## Ni$_3$PdFe$_3$Mn (P4mm), uniaxial [110] strain of +0.5%
PET-OMat-S (machine-learned potential) results
average volume per atom: 12.2 Å³ per atom

## delta-WN (P$\bar{6}$m2), under biaxial strain of +2% in the (0001) plane, other dimensions fixed
PET-MAD-S 1.6 (machine-learned potential) results
elastic strain energy: 17.75 meV atom⁻¹
mean biaxial stress (tension positive): 13.24 GPa

## MnMoN2 (P-6m2), at 6 GPa
HSEsol results
maximum atom-resolved spin moment: 2.978 Bohr magnetons

## hcp Ru (P63/mmc), +1.5% biaxial strain in the (10-10) plane
GGA-PBE results
D(E) averaged from about 0.2 eV below to about 0.2 eV above E$_F$: 0.875 states/eV per atom
mean Fermi speed: 6.103 10⁵ m/s
elastic strain energy: 12.23 meV atom⁻¹
mean biaxial stress (tension positive): 9.356 GPa

## NaPSSe (R3m)
GGA-PBE results
remark: without LO-TO splitting
top zone-centre optical mode: 335 cm-1

## monoclinic WO$_3$ (P2$_1$/c), uniaxial [100] strain of -1%
GGA-PBE results
average volume per atom: 14.3 Å³ per atom
expt.: unstrained WO3 (P21/c): volume = 13.24 Å³/atom (diffraction)

## Al$_2$GaInN$_4$ (P3m1), uniaxial [0001] strain of +3%, laterally clamped
PET-MAD-S 1.6 (machine-learned potential) results
elastic strain energy: 12.21 meV atom⁻¹
σ (uniaxial, tension positive): 10.78 GPa

## Al$_3$Cu$_3$Co (Imm2), biaxially strained by +2.25% in the (100) plane
GGA-PBEsol results
calculated band gap: 0.00 eV

## NiFe$_5$Te$_6$ (P$\bar{3}$m1)
r2SCAN meta-GGA results
total magnetic moment per atom: 1.03 Bohr magnetons per atom

## InCuSc2O4 (P-6m2)
GGA-PBEsol results
lowest optical phonon frequency at Γ (imaginary shown as negative): 38.49 cm-1

## TiHf$_2$S$_3$Se$_3$ (Cm), biaxially strained by +1.5% in the (001) plane
HSE06 hybrid DFT results
calculated band gap: 0.94 eV

## AlBNSb (P$\bar{6}$m2)
DFT-LDA results
average volume per atom: 16.1 Å³ per atom

## TiPbO$_4$ (Cmmm), at the lattice parameters of PbGeO$_4$
GGA-PBEsol results
calculated minimum vertical band gap: 1.068 eV

## SnGe$_3$Si$_8$ (P3m1)
GGA-PBE results
E$_{form}$: 0.07 eV per atom

## rhombohedral WS$_2$, biaxially strained by -3.6% in the (0001) plane
HSE06@PBE results
calculated minimum vertical band gap: 2.807 eV
expt.: unstrained WS2 (3R, R3m): smallest direct gap = 2.06 eV (77 K, A exciton transition energy, exciton binding not added)

## ordered Ga$_{0.4}$Al$_{0.6}$As (I$\bar{4}$m2), biaxially strained by -1.6% in the (001) plane
r2SCAN+D3(BJ) results
electron effective mass: 0.34 m₀

## Sn$_4$S$_6$SeTe (P3m1)
r2SCAN+rVV10 results
D(E) averaged from about 0.4 eV below to about 0.4 eV above E$_F$: 0.320 states/eV per atom

## rock-salt CsBr (Fm-3m)
r2SCAN meta-GGA results
ρ: 3.607 g cm⁻³
average nearest-neighbor distance ⟨d$_{NN}$⟩: 3.659 Å
lattice parameter along the a axis: 7.318 Å
avg. NN distance at the Br site (6 neighbors): 3.659 Å
expt.: a = 7.23 Å (β, rock-salt); CsBr (Pm-3m): density = 4.43 g/cm³ (initial density of shock specimen)

## KAs$_4$O$_6$I (P6/mmm)
SCAN results
electron effective mass: 0.37 m₀

## CsNaF2 (R-3m)
GGA-PBE results
remark: without LO-TO splitting
top zone-centre optical mode: 254 cm-1

## ordered Sn$_{0.125}$Si$_{0.375}$Ge$_{0.5}$ (Pmm2), under biaxial strain of -4.5% in the (001) plane, other dimensions fixed
r2SCAN meta-GGA results
average nearest-neighbor distance ⟨d$_{NN}$⟩: 2.355 Å
minimum distance from Sn to its nearest neighbors: 2.523 Å
maximum first-shell bond length around tin: 2.539 Å

## NbYO$_4$ (Imm2)
SevenNet-l3i5 (machine-learned potential) results
lowest optical phonon frequency at Γ (imaginary shown as negative): 60.62 cm-1

## Mg$_2$CaI$_6$, 2D slab
HSE06 hybrid DFT results
electron affinity χ: 2.39 eV

## HfGeO4 (P-421m)
r2SCAN meta-GGA results
remark: without LO-TO splitting
top zone-centre optical mode: 836 cm-1

## Au$_2$Lu (I4/mmm)
DFT-LDA results
remark: doubtful: it includes the strain energy of another functional's geometry
E$_{form}$: -0.88 eV per atom

## ordered Sn$_{0.5}$Ge$_{0.5}$O (P4/nmm), biaxially strained by +0.75% in the (001) plane
rev-vdW-DF2 results
strain along the (001) plane normal: -0.430 %

## K$_2$P$_4$S$_7$ (C2/c)
GGA-PBEsol results
remark: doubtful
hole effective mass (harmonic mean over directions): 1.568 m₀

## rhombohedral Sb (R$\bar{3}$m), uniaxial [0001] strain of -2.4%
PET-OMat-S (machine-learned potential) results
average volume per atom: 31.6 Å³ per atom
expt.: unstrained Sb (R-3m): volume = 29.99 Å³/atom (78 K, diffraction)

## BiCuOTe (P4/nmm), biaxially strained by -0.5% in the (001) plane
GGA-PBE results
average volume per atom: 20.0 Å³ per atom

## MoSeTe (P6$_3$mc), biaxially strained by +0.5% in the (0001) plane
rev-vdW-DF2 results
calculated minimum vertical band gap: 1.189 eV

## HfLaKO$_4$ (P4/nmm), at the lattice parameters of KLaTiO$_4$
r2SCAN meta-GGA results
electron effective mass: 0.97 m₀

## Al$_3$As$_2$Sb (Imm2), uniaxial [010] strain of -1%
HSE06@PBE results
calculated minimum vertical band gap: 1.685 eV